First-principles data

| Crystal | Space group | Method | Result | observed |
|---|---|---|---|---|
| huntite-type YAl$_{3}$B$_{4}$O$_{12}$ | - | DFT (r2SCAN) | elastic constant C$_{11}$ 418 GPa; elastic constant C$_{12}$ 212 GPa; elastic constant C$_{13}$ 98.5 GPa; elastic constant C$_{33}$ 275 GPa; elastic constant C$_{44}$ 75.4 GPa; elastic constant C$_{14}$ 25.1 GPa | C11 404.7 GPa (295 K, ultrasonic pulse-echo), C12 211.4 GPa (295 K, ultrasonic pulse-echo), C13 97.5 GPa (295 K, ultrasonic pulse-echo), C33 270.9 GPa (295 K, ultrasonic pulse-echo), C44 74.9 GPa (295 K, ultrasonic pulse-echo) |
| NbFeSn | F-43m | DFT (r2SCAN) | calculated E$_{gap}$ 0.00 eV | - |
| MgTi$_{2}$O$_{10}$P$_{2}$ | P2$_{1}$/c, #14 | hybrid DFT (HSE06) | calculated E$_{gap}$ 5.07 eV | band gap 3.37 eV (powder, diffuse reflectance) |
| CsUCl6 | R-3m | r2SCAN+U | electron band mass 7.40 mₑ | - |
| Li2TlTaS4 | I-42m | hybrid DFT (HSE06) | calculated minimum vertical gap between the valence and conduction bands 2.83 eV; calculated band gap with SOC 2.77 eV; calculated minimum vertical band gap in the presence of SOC 2.77 eV | - |
| CsKCl$_{2}$O$_{8}$ | R$\bar{3}$m, #166 | DFT (r2SCAN) | band-gap shift per unit pressure 168 meV/GPa; calculated volumetric deformation potential of the energy gap -2.71 eV; calculated hydrostatic deformation potential of the lowest direct gap (dE/d ln V) -2.71 eV; bulk modulus B 16.1 GPa | - |
| RbNaPb2As2 | P3m1 | r2SCAN+rVV10 | shortest Pb–As distance 2.81 Å; shortest Na–As distance 2.98 Å; shortest Rb–As distance 3.33 Å | - |
| ScPrGe | I4/mmm, #139 | DFT (r2SCAN) | atomic volume 25.3 Å^3/atom | - |
| Ir$_{4}$CaAs$_{12}$ | Im$\bar{3}$, #204 | DFT (r2SCAN) | lightness (L*) 74; CIE 1976 a* coordinate -3; b* coordinate in CIELAB colour space 0.00; CIE 1976 a,b chroma 3 | - |
| ZnCuTi$_{2}$ | Fm$\bar{3}$m, #225 | DFT (r2SCAN) | plasma energy 3.90 eV; √⟨v_F²⟩ 3.25 ×10⁵ m/s; λ × ρ$_{0}$ 11.7 ×10⁻¹⁶ Ω m²; transport spin polarization -32 % | - |
| Pd$_{2}$RuNb | P4/mmm, #123 | DFT (r2SCAN) | N_4d(E$_{F}$) of Nb in states/(eV·Nb atom) 0.43; N_4d(E$_{F}$) of Ru in states/(eV·Ru atom) 1.40; N_4d(E$_{F}$) of Pd in states/(eV·Pd atom) 0.64 | - |
| Al$_{2}$ZrY | Pmmm, #47 | DFT (r2SCAN) | elastic constant C$_{44}$ 77.6 GPa; elastic constant C$_{55}$ 52.4 GPa; elastic constant C$_{66}$ 81.1 GPa | - |
| Ba2La2CoW2O12 | R-3m | r2SCAN+U shifted to the HSE06 gap | zero-frequency electronic refractive index 2.19; high-frequency dielectric constant ε$_{∞}$ 4.82; refractive index n (λ = 589 nm) 2.27; static electronic birefringence 0.071; Δn at 589 nm 0.085; ν$_{d}$ 22 | - |
| Nb$_{3}$N$_{2}$ | R$\bar{3}$c, #167 | DFT (r2SCAN) | bulk modulus 287 GPa | - |
| KCuNiF6 | Ima2 | r2SCAN+U shifted to the HSE06 gap | calculated excess of the optical onset over the energy gap 0.07 eV; direct-transition absorption onset at α = 10 × 10⁴ cm⁻¹ 2.32 eV; α$_{direct}$ at λ = 589 nm 2.6 per μm; ideal solar conversion efficiency of a 0.5 micron thick PV cell without phonon-assisted absorption 22.9 % | - |
| Al$_{8}$La | I4/mmm, #139 | DFT (r2SCAN) | worst-axis resistivity scaling figure of merit ρ$_{0}$ × λ 11.4 ×10⁻¹⁶ Ω m² | - |
| Ru$_{2}$La$_{5}$Te$_{2}$ | Cmce, #64 | r2SCAN+rVV10 | plasma energy 1.69 eV; √⟨v_F²⟩ 2.00 ×10⁵ m/s; λ × ρ$_{0}$ 38.9 ×10⁻¹⁶ Ω m²; ω$_{p}$,min 0.70 eV; ω$_{p}$,max 2.03 eV; product of bulk resistivity and mean free path (ρ$_{0λ}$) along the optimal axis 26.6 ×10⁻¹⁶ Ω m² | - |
| NbO$_{2}$F | Amm2, #38 | DFT (r2SCAN) | hole effective mass along the b axis 0.90 mₑ; hole mass along the a-axis 5.1 mₑ | - |
| EuCsAt$_{3}$ | Cmcm, #63 | r2SCAN+rVV10 | number of 5p electrons per cesium atom in filled states 6.0; centroid of the occupied Cs 5p PDOS (E$_{VBM}$ = 0) -9.81 eV; number of 5d electrons per europium atom in filled states 1.3; centroid of the occupied Eu 5d PDOS (E$_{VBM}$ = 0) -4.78 eV; number of 4f electrons per europium atom in filled states 7.0; centroid of the occupied Eu 4f PDOS (E$_{VBM}$ = 0) -0.07 eV | - |
| MnNa$_{2}$I$_{2}$Br$_{2}$ | Cmmm, #65 | r2SCAN+U+rVV10 | unsigned quadrupole coupling constant (QCC) of Mn 2.92 MHz; highest NQR transition frequency for Mn 0.862 MHz; EFG tensor eigenvalue V$_{zz}$ for I -10.0 ×10²¹ V/m²; asymmetry parameter of the electric field gradient at I 0.34; unsigned quadrupole coupling constant (QCC) of I 167 MHz; highest NQR transition frequency for I 48.9 MHz | - |
| Ti2V | Cmmm | DFT (r2SCAN) | net spin moment 0.00 Bohr magnetons per atom | - |
| SnV$_{2}$Ta | P4/mmm, #123 | DFT (r2SCAN) | mean imaginary dielectric constant ε₂ due to interband transitions at wavelengths of 800 to 2500 nm 28 | - |
| Zn$_{9}$Au$_{2}$Ca$_{3}$ | Immm, #71 | DFT (r2SCAN) | Bader volume averaged over Ca sites 13.8 Å^3; Bader volume averaged over Au sites 25.5 Å^3; Bader volume averaged over Zn sites 18.3 Å^3 | - |
| Ga$_{7}$Co$_{3}$ | Im$\bar{3}$m, #229 | DFT (r2SCAN) | number of 3d electrons per cobalt atom in filled states 8.0; Co 3d-band center vs. E$_{F}$ (occupied states) -1.72 eV; number of 4s electrons per gallium atom in filled states 1.1; Ga 4s-band center vs. E$_{F}$ (occupied states) -6.09 eV; number of 4p electrons per gallium atom in filled states 2.0; Ga 4p-band center vs. E$_{F}$ (occupied states) -3.77 eV | - |
| Pb$_{3}$B$_{2}$O$_{6}$ | C2/m, #12 | r2SCAN+rVV10 | in-plane conduction-band effective mass 0.51 mₑ; electron effective mass m$_{n}$* (density of states) 1.5 mₑ; N$_{c}$ at 300 K 4.7e+19 cm^-3; energy separation between the two lowest conduction bands 0.46 eV; effective mass of holes 1.2 mₑ; intralayer hole effective mass 2.3 mₑ | - |
| Ga$_{2}$ZnNiSc$_{4}$ | R$\bar{3}$m, #166 | DFT (r2SCAN) | shortest Sc–Ni distance 2.74 Å; shortest Sc–Ga distance 2.81 Å; shortest Sc–Zn distance 2.89 Å | - |
| AlY$_{2}$Ge$_{3}$ | Pnma, #62 | DFT (r2SCAN) | minimum Ge–Ge interatomic distance 2.52 Å; shortest Al–Ge distance 2.54 Å; shortest Y–Ge distance 2.96 Å | - |
| CaSb$_{3}$ | P$\bar{1}$, #2 | hybrid DFT (HSE06) | calculated band gap with SOC 0.00 eV | - |
| NpAc$_{2}$K$_{3}$Te$_{6}$ | C2/m, #12 | r2SCAN+rVV10 | average net Bader charge per K atom 0.80 e; average net Bader charge per Ac atom 1.91 e; average net Bader charge per Np atom 1.71 e; average net Bader charge per Te atom -1.32 e | - |
| ZnAuV$_{4}$C$_{2}$ | P$\bar{6}$m2, #187 | DFT (r2SCAN) | lightness (L*) 81; CIE 1976 a* coordinate 0.00; b* coordinate in CIELAB colour space 4; CIE 1976 a,b chroma 4 | - |
| Mn$_{4}$K$_{11}$O$_{16}$ | I$\bar{4}$2m, #121 | r2SCAN+U | E$_{f}$ -1.78 eV atom⁻¹ | - |
| Ca2Ir4InGe3 | P-4m2 | DFT (r2SCAN) | elastic constant C$_{11}$ 189 GPa; elastic constant C$_{12}$ 106 GPa; elastic constant C$_{13}$ 120 GPa; elastic constant C$_{33}$ 208 GPa; elastic constant C$_{44}$ 38.8 GPa; elastic constant C$_{66}$ 65.1 GPa | - |